Formula, Symmetry, Functional, Remark, Formation energy per atom [eV/atom], observed
LiMnPO4, Pnma, GGA-PBE, -, -2.1, -
vaesite (NiS2), -, revPBE, -, -0.2, formation enthalpy = -131.4 kJ/mol (298 K)
CoSn-type RhPb, -, r2SCAN+D3, -, -0.1, formation enthalpy = -33 kJ/mol (high-temperature direct synthesis calorimetry)
L21 Ru2TiGe, -, revTPSS, -, -0.8, -
Ba6BiB3S12, "P21/c, monoclinic", GGA-PBEsol, -, -1.4, -
α-P4S3, "Pnma, orthorhombic", "BEEF-vdW, with its ensemble's spread", -, -0.2, "formation enthalpy = -224.6 kJ/mol, or -0.3325 eV/atom (298 K)"
double perovskite Sr2YNbO6, -, revPBE, -, -2.9, -
LuNiC2, "Amm2, orthorhombic", rVV10, -, -0.3, -
Ag4V2O7, Pbca, revPBE, it relaxed far from the starting structure, -1.3, -
beta-Ga2O3, -, GGA-PBEsol, -, -1.9, "formation enthalpy = -1089.1 kJ/mol (monoclinic, 298 K)"
Tl2BiP2S7, C2/c, PBE+D3, D3 may have made this false, -0.4, -
Heusler Cu2MnIn, -, BLYP, -, 0.1, -
cubic Laves phase GdRh2, -, LAK, -, -0.7, "formation enthalpy = -196.2 kJ/mol, or -0.6778 eV/atom (powder, direct synthesis calorimetry)"
RbSb, "P212121, orthorhombic", HSE06+D3, -, -0.5, "formation enthalpy = -100 kJ/mol (298.15 K, National Bureau of Standards selected value)"
monoclinic ZrO2, -, r2SCAN+D3, -, -3.8, "formation enthalpy = -1100.6 kJ/mol, or -3.8023 eV/atom (monoclinic, 298 K)"
Th3P4-type La3S4, -, PBE0, -, -2.4, formation enthalpy = -401 kcal/mol (298 K)
eulytine (Bi4Si3O12), -, "r2SCAN+rVV10, corrected for spin-orbit coupling", -, -2.1, -
Mn2O3, Pbca, r2SCAN+D3, -, -2.1, "formation enthalpy = -958.1 kJ/mol (orthorhombic, 298 K)"
ZrAu2, I4/mmm, optB86b-vdW, -, -0.6, -
ceria (CeO2), Fm-3m, revTPSS, -, -3.5, formation enthalpy = -3.763 eV/atom (298 K)
Ca5(PO4)3F, "P63/m, hexagonal", rev-vdW-DF2, -, -3.2, "formation enthalpy = -13744 kJ/mol for Ca10(PO4)6F2 (fluoroapatite, single crystal, 298 K)"
monoclinic Nd2Ti2O7, "P21, monoclinic", BLYP, -, -3.4, -
BaV6O11, "P63/mmc, hexagonal", revPBE, -, -2.3, -
Ta4AlC3 MAX phase, -, GGA-PBE, -, -0.5, -